First-principles data

Compound, Space group, Case, lab value, Functional, Result
rutile GeO2, #136, +1.5% biaxial strain in the (100) plane, unstrained GeO2 (P42/mnm): volume 9.23 Å³/atom (diffraction), GGA-PBEsol, volume per atom 9.6 Å³ per atom
rock-salt SrO, Fm-3m, "+1% biaxial strain in the (111) plane, other dimensions held", -, PET-MAD-S 1.6+D3(BJ) (machine-learned potential), strain energy Es 2.212 meV per atom; ⟨σ∥⟩ (tension positive) 2.102 GPa
sphalerite-type CdSe, -, at 3 GPa, "CdSe (zincblende, F-43m) at ambient pressure: band gap 1.7 eV (300 K)", HSE, calculated energy gap 1.36 eV
K2PdBr4, #123, +2% uniaxial strain along [001], unstrained K2PdBr4 (P4/mmm): volume 33.79 Å³/atom (diffraction), SCAN, volume per atom 33.8 Å³ per atom
B1 HfC, -, at 4 GPa, -, GGA-PBEsol, volume per atom 12.0 Å³ per atom
Cs3RbPd2C4, #8, -, -, GGA-PBEsol, incompressibility 33 GPa
MoSi3C4, #156, -, -, DFT-LDA, volume per atom 10.8 Å³ per atom
beta′-MgAg, -, -, -, DFT-LDA, DOS within ~0.4 eV of EF 0.285 states/eV per atom